defect chalcopyrite cadmium gallium sulfide, Si_Ga (site 2 of 2), Si doping level: 10% / PBEsol / cell parameter a 5.544 Å / unit-cell parameter c 10.27 Å / ⟨d_NN⟩ (dopant site, 4-fold coordination) 2.167 Å / per-atom volume change ΔV/V_0 0.823 %
TaTi3Si4 (Pmmm), Nb substituting for Ti (site 1 of 3), 1 in 12 / PBE / cell parameter a 3.586 Å / cell length b 4.464 Å / unit-cell parameter c 7.549 Å / ⟨d_NN⟩ (dopant site, 12-fold coordination) 2.835 Å / per-atom volume change ΔV/V_0 0.838 %
Pt3SSe5, N substituting for S in a sheet, 1 in 4 / PBEsol / cell parameter a 6.324 Å / distance between the outermost atomic planes 2.758 Å / ⟨d_NN⟩ (dopant site, 3-fold coordination) 2.087 Å / relative variation of the area per atom -1.074 %
orthorhombic Ta3B4 (No. 71) / PBEsol / cell parameter a 3.126 Å / cell length b 3.272 Å / unit-cell parameter c 13.98 Å / D_calc 13.61 g/cm3 / mean nearest-neighbour distance 2.059 Å / minimum interatomic distance 1.798 Å; vs lab value: a = 3.133 Å (on the paper's own axes), density 13.6 g/cm³ (Nb3B4 type, X-ray)
MnP-type NiSi (Pnma) / PBE / cell parameter a 5.143 Å / cell length b 3.392 Å / unit-cell parameter c 5.601 Å / D_calc 5.899 g/cm3 / mean nearest-neighbour distance 2.287 Å / minimum interatomic distance 2.287 Å; vs lab value: a = 5.182, b = 3.334, c = 5.619 Å (powder X-ray diffraction, on the paper's own axes), density 5.92 g/cm³
GaAlO3, (100) film, about 12 Å thick (on the ordered crystal's own axes) / PBEsol / cell parameter a 2.963 Å / cell length b 5.728 Å / mean nearest-neighbour distance 1.844 Å / distance between the outermost atomic planes 9.843 Å
C15 Laves phase BaPd2 (No. 227) / r2SCAN / cell parameter a 8.018 Å; vs lab value: a = 7.953 Å (C15 Cu2Mg type)
tetragonal FePt2Ni5 (No. 123) / PBEsol / cell parameter a 5.109 Å / unit-cell parameter c 3.609 Å